DFT results

Q: What does BLYP give for scheelite-type EuWO4?
A: The magnetic moment per atom is 1.17 μB per atom.

Q: What does PBE0 give for Pd(IO3)2 in Pbca (on the r2SCAN+rVV10 structure)?
A: The calculated band gap E_g is 3.62 eV.

Task: estimate the PBEsol result for half-Heusler ErPdSb.
Answer: G (polycrystalline average) 50.6 GPa, polycrystalline elastic modulus E 131 GPa, isotropic transverse contraction ratio 0.289, c11 164 GPa, c12 72.8 GPa and c13 72.8 GPa
When ErPdSb (F-43m) is measured, the Young's modulus is 123 GPa (half-Heusler, polycrystal, spark plasma sintered, PEM).

Task: estimate the HSE06 result for Mn2Al3Si3O11(OH)3 in P21/m.
Answer: c33 277 GPa, c44 63.9 GPa and c66 92.2 GPa

Task: estimate the BEEF-vdW result for pyrite-type MnSe2.
Answer: ΔH_f -0.39 eV per atom
In the lab, it shows a formation enthalpy of -180.5 kJ/mol (single crystal, 298.15 K, recalculated from 630-760 K with estimated heat capacity, emf).

Task: estimate the r2SCAN+U+rVV10, with HSE06's ε∞ result for CdCl2-type CoCl2 in R-3m.
Answer: static dielectric constant 5.5

Task: estimate the r2SCAN+D4 result for cubic Cs2AgBiBr6.
Answer: c33 44.6 GPa, c44 8.2 GPa and c66 8.2 GPa
Experimentally, Cs2AgBiBr6 (Fm-3m) has a C44 of 10.1 GPa (single crystal, 293 K, Brillouin light scattering).

Q: What does BEEF-vdW give for ZnWO4 in P2/c?
A: The calculated direct band gap is 2.96 eV.